DFT results

As measured, Bi3Se4 (R-3m) has a volume of 29.67 Å³/atom (diffraction).
Task: estimate the r²SCAN+rVV10 result for Bi3Se4 (No. 166).
Answer: volume 29.1 Å³/atom

Task: estimate the r2SCAN result for silver thiophosphate (No. 31).
Answer: density 4.66 g/cm³, energy above competing phases -21 meV/atom and cohesive energy 3.24 eV/atom

In experiments on CaWO4 (I41/a), the volume is 13.03 Å³/atom (diffraction).
Task: estimate the r²SCAN+U result for scheelite calcium tungstate.
Answer: volume 13.0 Å³/atom

Task: estimate the r2SCAN result for 2H-LiTaS2.
Answer: net magnetic moment 0.00 μB/atom

Q: What does r2SCAN give for Zr36Ge17SbN18 (No. 187)?
A: The net magnetic moment is 0.00 μB/atom.

Task: estimate the r²SCAN+rVV10 result for MgMnTe2 (No. 160).
Answer: largest atomic moment 4.38 μB, magnetisation 0.00 T and lead of parallel spins over the best other order -53 meV per magnetic atom

Q: What does PBEsol give for Sr5Bi3 (P63/mcm)?
A: The bulk modulus is 30 GPa.

Q: What does r²SCAN, harmonic give for Sr3Ta6Si4O26 (No. 189)?
A: The lowest optical phonon at Γ (negative if imaginary) by r2SCAN is 44 cm⁻¹, the highest phonon at Γ without the LO shift by r2SCAN is 1158 cm⁻¹, the lowest phonon among the waves that double the cell (negative if imaginary) by r2SCAN is 35 cm⁻¹, the most imaginary phonon (negative, or 0 if there is none) by r2SCAN is 0 cm⁻¹, the top of the phonon spectrum by r2SCAN is 1200 cm⁻¹ and the mean phonon frequency by r2SCAN is 406 cm⁻¹.